First-principles data

With PBE+D3, we obtain for In6S7 (space group P21/m) a V/N of 22.8 Å^3/atom. When it is measured, the volume is 22.86 Å³/atom (diffraction). Calculations on Fe7C3 (space group Pnma) with MS2 yield a formation energy per atom of 0.18 eV per atom. Calculations on cervantite (O2Sb) with r2SCANh yield a formation energy per atom of -1.49 eV per atom. In experiments on O2Sb (Pna21), the formation enthalpy is -907.5 kJ/mol for Sb2O4 (cervantite, 298.15 K). Calculations on Bi2ZnB2O7 (space group Pba2) with r2SCAN yield a lattice parameter a of 10.838 Å, a length of lattice vector b of 11.012 Å and a cell length c of 4.907 Å. In the lab, it shows a = 10.823, b = 11.016, c = 4.884 Å (293 K, diffraction, on the paper's own axes). With vdW-DF3-opt2, we obtain for InVO4 (space group Cmcm) an elastic stiffness coefficient c33 of 141 GPa, an elastic stiffness coefficient c44 of 44.2 GPa and an elastic stiffness coefficient c66 of 33.7 GPa. Calculations on Hf2SnC MAX phase (space group P63/mmc) with HSE06 yield a bulk modulus of 148 GPa. When it is measured, the bulk modulus is 169 GPa (MAX phase). Calculations on PS4Tl3 (space group Pnma) (on the r2SCAN+rVV10 structure) with PBE0 yield a computed E_gap of 3.29 eV. In experiments on it, the band gap is 2.2 eV (from P K emission and absorption edges, error 0.3 eV, X-ray emission and absorption). Calculations on ISbSe (space group Pnma) with LDA (remark: without LO-TO splitting) yield a top zone-centre optical mode of 208 1/cm. As measured, ISbSe (Pnma) has a highest zone-centre phonon of 207 cm⁻¹ (film, Raman).